First-principles data

* BCaN3Sr2 [P4/mmm], (110) slab, 5.2 Å thick film: PET-OMat-S (machine-learned potential) surface energy 0.46 J/m²
* CaMgW2O8 (calcium magnesium tungsten oxide) [I-4]: PBEsol (remark: doubtful: the cell is unstable against strain in DFT) bulk modulus 90 GPa
* V7Rh intermetallic [I4/mmm], (100) slab, 4.2 Å thick film: HSE06 (remark: doubtful: it includes the strain energy of another functional's geometry) surface energy 2.90 J/m²
* Pd2Se3SnTe3 [Cm]: AM05 density of states within about 0.4 eV of the Fermi level 0.468 states/eV per atom
* Pt6AuCu5 [Immm], (001) surface, 11.6 Å film: GAM work function 5.04 eV
* C5Mo2Si2Ti [P3m1], indium on the silicon site (site 1 of 2), substitution level 1/8: PBEsol density of states within about 0.4 eV of the Fermi level 0.478 states/eV per atom
* niobium diphosphide [C2/m], (010) slab, 4.9 Å thick film: PBEsol surface energy 2.08 J/m²
* Mn5B2Ge [Fmmm], S substituting for B, 1 in 8: r2SCAN substitution energy 0.89 eV
* Fr2RbGaF6 [Fm-3m], Ge substituting for Ga, 1 in 4: PBEsol (remark: doubtful: the cell isn't fully relaxed) net spin moment of the cell 0.753 μB, largest spin moment on one atom 0.214 μB
* TaSi2 [P3212], Pb substituting for Ta, 1 in 9: PBEsol substitution energy 6.12 eV
* YRh4Ga6 intermetallic [P-6m2], gold on the rhodium site (10-fold site), substitution level 1/12: r2SCAN density of states within about 0.4 eV of the Fermi level 0.391 states/eV per atom
* Mo2S2SeTe, phosphorus on the sulfur site (site 1 of 2) in a sheet, substitution level 1/12: r2SCAN lattice constant a 3.319 Å, lattice constant b 5.711 Å, height between the outermost atoms 3.521 Å, mean distance from the doped site to its 3 nearest neighbours 2.414 Å, change in area per atom 0.392 %
* RhCu3Pd2 intermetallic [P4/mmm]: PBEsol lattice constant a 2.687 Å, lattice constant c 10.71 Å, density 10.87 g/cm³, mean distance to the nearest neighbour 2.603 Å, mean distance from Cu to its 12 nearest neighbours 2.634 Å
* Ca2Ni3As4 (calcium nickel arsenide) [P4mm], lead on the arsenic site (5-fold site), substitution level 1/16: HSE06 (remark: doubtful: it includes the strain energy of another functional's geometry) substitution energy 1.14 eV
* LaPdZnGe2 (lanthanum palladium zinc germanide) [I-4m2]: optPBE-vdW density of states within about 0.4 eV of the Fermi level 0.282 states/eV per atom
* scandium vanadate [P2/c], neutral vanadium monovacancy, 48 atoms per supercell: mBEEF theoretical widest gap near the Fermi level 0.817 eV, theoretical gap between filled and empty levels 0.817 eV [measured: undoped ScVO4 (I41/amd): optical gap = 3.49 eV (77 K, lowest band of the luminescence excitation spectrum)]
* LaIr2Ge2 (lanthanum iridium germanide) [P4/nmm], (100) slab, 4.3 Å thick film: r2SCAN surface energy 1.36 J/m²
* Ga7Te10 (gallium telluride) [R32]: HSE06 lattice constant a 14.63 Å, lattice constant c 18.04 Å [measured: a = 14.323, c = 17.855 Å (diffraction)]
* Ni2Sn2Sb [P21/m]: r2SCAN+rVV10 density of states within about 0.2 eV of the Fermi level 0.399 states/eV per atom
* PtTe (platinum telluride) [P42/mmc], (101) slab, 10.2 Å thick film: r2SCAN+SOC (remark: doubtful: the gap is so narrow that the bands may be crossed or inverted) theoretical band gap 0.06 eV [measured: bulk PtTe (orthorhombic): band gap = 0 eV (a metal, no gap)]
* NiAu2Sn4 intermetallic [C2/m]: r2SCAN+rVV10 volume 21.5 Å³ per atom
* Nb4Rh intermetallic [R-3m], (10-11) slab, 11.4 Å thick film: PET-OMat-S (machine-learned potential) surface energy 2.44 J/m²
* Ta4CoNi [Cmme]: r2SCAN lattice constant a 4.905 Å, lattice constant b 8.701 Å, lattice constant c 8.668 Å, density 15.11 g/cm³, mean distance to the nearest neighbour 2.550 Å, mean distance from Ta to its 15 nearest neighbours 2.978 Å
* Zr4NbZn5 intermetallic [P4/mmm], (110) slab, 4.8 Å thick film: PBEsol surface energy 1.82 J/m²
* In2NP [P3m1], arsenic on the nitrogen site (site 1 of 3), substitution level 1/9: LDA theoretical gap between filled and empty levels 0.000 eV
* 6H-zinc sulfide, neutral zinc monovacancy (site 2 of 3), 36 atoms per supercell: r2SCAN mean outward shift of the defect site's first shell of neighbours -0.039 Å, largest shift of a host atom 0.079 Å
* NbSe6Te2W3 [P3m1], antimony on the tellurium site (site 1 of 2), substitution level 1/8: rVV10 density of states within about 0.4 eV of the Fermi level 0.393 states/eV per atom
* Au5AgSi (gold silver silicide) [P4/mmm]: LAK density of states within about 0.4 eV of the Fermi level 0.280 states/eV per atom
* Br2Cl4Cs2Sn [I4/mmm], neutral native chlorine interstitial, 36 atoms per supercell: evGW0@r2SCAN theoretical widest gap near the Fermi level 3.326 eV, theoretical gap between filled and empty levels 3.326 eV
* Nb4Ru5Co [C2/m], (110) surface, 11.9 Å film: LDA (remark: doubtful: it includes the strain energy of another functional's geometry) surface energy 3.23 J/m²
* FeB-type titanium monosilicide [Pnma], (110) slab, 6.3 Å thick film: vdW-DF-cx (remark: doubtful: it includes the strain energy of another functional's geometry) surface energy 2.26 J/m²
* CaCuSn intermetallic [Pnma], lead on the tin site, substitution level 1/8: HSE06 density of states within about 0.4 eV of the Fermi level 0.345 states/eV per atom